Benchmark for AgMoO2(PO4) (P21/c)

Volume. Calculations give 12.7 Å³/atom with r2SCAN meta-GGA. Experiment gives 12.73 Å³/atom (diffraction).